Simulation summary

V<sub>3</sub>S<sub>2</sub>Se<sub>3</sub>Te [Cm] | HSE06+D3(BJ) | highest spin moment of any atom 1.150 μB
erbium oxysulfide [P-3m1] | DFT-PBEsol | highest spin moment of any atom 2.841 μB
Rb<sub>2</sub>VF<sub>4</sub> [I4/mmm], (001) biaxial strain, ε = +1% | EV93 | highest spin moment of any atom 2.695 μB
wolframite nickel tungstate | PBEsol+U (remark: not the ground state) | highest spin moment of any atom 1.773 μB; vs expt.: ordered moment 2.25 μB (single crystal, for Ni, single-crystal neutron diffraction)
Fr<sub>2</sub>MoCuI<sub>6</sub> [Fm-3m] | hybrid DFT (HSE06) (remark: not the ground state) | highest spin moment of any atom 2.618 μB
RuLaBa2O6 [R-3, No. 148], uniaxial [11-20] strain of +1% | optB88-vdW (remark: not the ground state) | highest spin moment of any atom 1.960 μB; vs expt.: unstrained RuLaBa2O6 (P-1): ordered moment 1.96 μB (powder, for Ru, neutron diffraction)
Ba<sub>2</sub>RuInO<sub>6</sub> [Fm-3m], (111) biaxial strain, ε = +1% | DFT (LDA) (remark: not the ground state) | highest spin moment of any atom 1.835 μB
V4SnTe8 [F-43m] | hybrid DFT (HSE06) | highest spin moment of any atom 2.148 μB
Ti<sub>2</sub>V<sub>3</sub>S<sub>4</sub>Se<sub>6</sub> [P3m1], in the unit cell of Ti<sub>2</sub>Sn<sub>3</sub>S<sub>4</sub>Se<sub>6</sub> | HSE03 | highest spin moment of any atom 1.757 μB
ilmenite NiTiO3 [R-3], -1.5% uniaxial strain along [0001] | B3LYP (remark: not the ground state) | highest spin moment of any atom 1.709 μB | strain energy E<sub>s</sub> 1.722 meV atom⁻¹ | axial stress under uniaxial loading (tensile positive) -3.534 GPa; vs expt.: unstrained NiTiO3 (ilmenite, R-3): ordered moment 2.25 μB (for Ni)
ZnIrBa2O6 [Fm-3m, No. 225], +2% biaxial strain parallel to (001) | hybrid DFT (HSE06) (remark: not the ground state) | highest spin moment of any atom 1.405 μB | strain energy E<sub>s</sub> 5.043 meV atom⁻¹ | mean in-plane stress σ<sub>∥</sub> (positive = tensile) 2.916 GPa
Ba2OsBiO6 [R-3] | rev-vdW-DF2+SOC (remark: not the ground state) | highest spin moment of any atom 1.723 μB | maximum on-site orbital magnetic moment (absolute value) 0.151 μB
alpha-O [C2/m], at 1.5 GPa | r²SCAN+D3(BJ) | highest spin moment of any atom 0.832 μB
manganese(II) oxide [Cmc2<sub>1</sub>], (001) biaxial strain, ε = -2% | TASK | highest spin moment of any atom 4.474 μB; vs expt.: unstrained MnO (Fm-3m): ordered moment 5 μB (for Mn, neutron diffraction)
MnCdTe<sub>2</sub> [P-4m2] | MS-PBEl | highest spin moment of any atom 4.426 μB | mixing energy relative to CdTe and MnTe in the F-43m structure -11.59 meV atom⁻¹
L12 Pt<sub>3</sub>Ni | hybrid DFT (HSE06) | highest spin moment of any atom 1.328 μB